First-principles data

crystal	symmetry	case	method	result	experiment
Mg-Y-Cu-Au compound Mg3Y2CuAu	#5	ordered C2 structure	DFT-r2SCAN	density of states N(E) averaged over approximately E_F ± 0.4 eV 0.582 states/eV per atom; total energy with respect to the Amm2-ordered phase 5.067 meV atom⁻¹	-
cesium silver bromide CsAgBr2	#129	-	DFT-r2SCAN	hole effective mass (harmonic mean over directions) 1.060 m_0; polycrystalline shear modulus in the Voigt-Reuss-Hill approximation 4.52 GPa; isotropic Young's modulus in the Voigt–Reuss–Hill (VRH) scheme 12.49 GPa; single-crystal elastic constant C11 23.18 GPa; single-crystal elastic constant C12 21.84 GPa	-
Fe2CrCSn	#123	-	DFT (LDA)	density of states N(E) averaged over approximately E_F ± 0.2 eV 0.744 states/eV per atom; spin polarization near E_F -32.33 %; maximum atom-resolved spin moment 1.554 μB	-
Mn-Fe-Co compound Mn3Fe4Co	#10	-	MEAM (force field)	volume 11.8 Å³/atom	-
SnSb3	R-3m	+1% uniaxial strain along [11-20]	DFT-r2SCAN	avg. transverse strain ε_T -0.352 %	-
La-Ag-Au-Ga compound La4AgAuGa4	#8	-	DFT-PBEsol	volume 24.2 Å³/atom	-
Cu	-	-	DFT-r2SCAN	volume 11.5 Å³/atom	volume = 11.79 Å³/atom (293 K, diffraction)
Ta-Ni compound TaNi5	#123	-	DFT-PBEsol	magnetic moment per atom 0.15 μ_B/atom	-
Zn2AgCu3Si2Te8	#5	biaxially strained by +1% in the (010) plane	DFT-HSE06	calculated smallest direct gap 0.985 eV; median energy of optical excitations 4.393 eV	-
platinum palladium germanide Pt3PdGe4	#6	at the lattice parameters of Pt3NiGe4	DFT-r2SCAN	calculated band gap 0.00 eV	-
Ga2As2Se3Te3	#10	uniaxially strained by +0.5% along [010]	DFT-r2SCAN	distance from Te to its farthest first-shell neighbor 2.912 Å; avg. transverse strain ε_T -0.194 %	-
MgCa2GeN	#123	-	SevenNet-l3i5 (machine-learned potential)	ΔH_f -0.70 eV atom⁻¹	-